Calculated properties

LaYAsSb [R3m] was studied in r²SCAN-L, where its N(E) within ~0.2 eV of E_F equals 0.102 states/eV per atom.
A (010) slab of Cd2HgTe3 [Cc] (film thickness 13.8 Å) was studied in HSE06, where its E_surf equals 0.18 J/m^2.
Within PBEsol, Mg4Cd4S4Te3Se [I4/mmm] is found to have a calculated band-gap energy of 0.00 eV.
Within rev-vdW-DF2, a (11-20) slab of Ti4SnPN2 [P-6m2] (film thickness 6.2 Å) is found to have a WF of 3.84 eV.
MgCdAgInS4 [Cm] was studied in PBEsol, where its aggregate shear-wave velocity V_S equals 1.942 km s⁻¹ and its Debye temperature Θ_D from the average sound velocity equals 226.9 K.
A (100)-oriented film of Sr4Sb2N (≈10-Å-thick layer, indices in the ordered crystal's lattice basis) was studied in PBEsol, where its unit cell dimension a equals 5.023 Å, its b-axis length equals 16.82 Å, its average nearest-neighbor distance ⟨d_NN⟩ equals 2.798 Å and its z_max − z_min of the atomic positions equals 7.887 Å.
cinnabar-type HgSe [P3221] was studied in HSE06+D3, where its calculated width of the largest electronic gap close to E_F equals 1.607 eV and its calculated HOMO-LUMO energy gap ΔE_HL equals 1.607 eV. In the lab, HgSe (F-43m) shows a band gap of 0.0 eV (zero-gap material).
Within r2SCAN, PbGeSi7C [Pm] is found to have an atomic volume of 20.0 Å3/atom.
Within PBEsol, a (100) slab of RaBe2P2 [I4/mmm] (film thickness 7.5 Å) is found to have an electron affinity χ of 3.84 eV.
Within PBEsol, the (10-11) surface of Ir [R-3m] (11.7 Å film) is found to have a N(E) within ~0.2 eV of E_F of 1.245 states/eV per atom.
Within PBEsol, LaZnAsN [P63mc] is found to have a bulk modulus of 74 GPa.
TiCo [Pnma] was studied in HSE06, where its N(E) within ~0.2 eV of E_F equals 0.620 states/eV per atom.
Within PBEsol, YAuGe [Cmc21] is found to have a G_VRH of 53.09 GPa, an E_Hill of 136.2 GPa, a Poisson's ratio (Voigt–Reuss–Hill average) of 0.283, an isotropic aggregate V_P of 4.232 km s⁻¹, an aggregate shear-wave velocity V_S of 2.330 km s⁻¹ and a Debye temperature Θ_D from the average sound velocity of 283.4 K. As measured, YAuGe (P63mc) has a Debye temperature of 289 K (calorimetric, T^3 term of the low-temperature specific heat).
Within mBEEF, SrRhIrGe2 [I-4m2] is found to have a N(E) within ~0.4 eV of E_F of 0.280 states/eV per atom.
Within MS-PBEl, a (010) slab of Cs2In2As2O [C2/m] (film thickness 10.8 Å) (remark: doubtful: it includes the strain energy of another functional's geometry) is found to have an E_surf of 0.37 J/m^2.
Within r2SCAN, a (101) slab of Ti3ZnAl2 [P4/mmm] (film thickness 10.8 Å) is found to have an average nearest-neighbor distance ⟨d_NN⟩ of 2.738 Å, a distance between the top and bottom atomic planes of the slab of 9.795 Å and a minimum interatomic distance of 2.630 Å.